Q: What does HSE06@PBE give for tetragonal rutile SnO$_{2}$ (+3% (001) biaxial strain)?
A: The calculated smallest direct gap is 2.463 eV.
Experiment gives SnO2 (P42/mnm) a band gap of 3.6 eV (n-type).

Task: estimate the PBE result for MgZn5S6 (Pmm2).
Answer: energy of formation -0.9 eV/atom

Q: What does r²SCAN give for Cu$_{2}$SiP$_{2}$ (No. 47) (10 GPa)?
A: The volume is 14 Å³/atom.

Q: What does PBEsol give for PbTlLi$_{2}$ (No. 225) (cell parameters taken from Li$_{2}$CdPb)?
A: The shear modulus (Hill average) is 23.62 GPa, the Young's modulus (Hill average) is 62.05 GPa, the elastic constant C11 is 73.90 GPa, the elastic constant C12 is 46.23 GPa, the elastic constant C44 is 33.79 GPa and the Poisson's ratio (Hill average) is 0.314.

Task: estimate the SevenNet-l3i5 (machine-learned potential) result for RuHfSi (No. 216) (cell parameters taken from VRuSi).
Answer: lowest optical phonon at the zone centre (negative if imaginary) 162.5 cm⁻¹

Task: estimate the PBE+U result for Ni$_{5}$B$_{3}$O$_{9}$F (No. 8).
Answer: lattice constant a 7.480 Å, lattice constant b 15.59 Å, lattice constant c 3.075 Å and β of the conventional cell 99.70 °

Q: What does PBEsol give for HfZr3Se8 (Amm2) (remark: doubtful: the gap is so narrow that the bands may be inverted)?
A: The mean electron mass is 0.52 m_e.

Task: estimate the LDA result for rock-salt VC (Fm-3m).
Answer: density of states within about 0.2 eV of the Fermi level 0.531 states/eV per atom and mean Fermi velocity 4.871 10⁵ m/s

Q: What does r2SCAN+D3(BJ) give for 1T-ZrSe$_{2}$ (No. 164)?
A: The volume is 26 Å³/atom.

Q: What does HSE06@PBE give for rock salt RbF (No. 225) (under biaxial strain of -3% in the (110) plane, other dimensions fixed)?
A: The calculated band gap is 7.8 eV.
Experimentally, unstrained RbF (Fm-3m) has a band gap of 10.3 eV.

Q: What does LDA give for ZrGe$_{2}$SiO$_{8}$ (No. 35)?
A: The volume is 10 Å³/atom.

Task: estimate the WC result for antiperovskite SnCo$_{3}$C (No. 221) (+1.2% (001) biaxial strain).
Answer: net moment 0.3 μB/atom

Task: estimate the WC result for MoPtTe$_{4}$ (No. 164) (remark: doubtful).
Answer: density of states within about 0.2 eV of the Fermi level 0.511 states/eV per atom

Task: estimate the WC result for InAgNi (No. 194) (cell parameters taken from NiCuIn).
Answer: net moment 0.0 μB/atom

Q: What does PBE give for Cu7GeSi (P3m1)?
A: The energy of formation is 0.0 eV/atom.

Q: What does PET-OMAD-S (machine-learned potential) give for willemite-II Si3N4 (I-43d) (remark: without LO-TO splitting)?
A: The top optical phonon is 911 cm-1.
Experiment gives Si3N4 (P63/m) a highest zone-centre phonon of 1047 cm⁻¹ (Raman).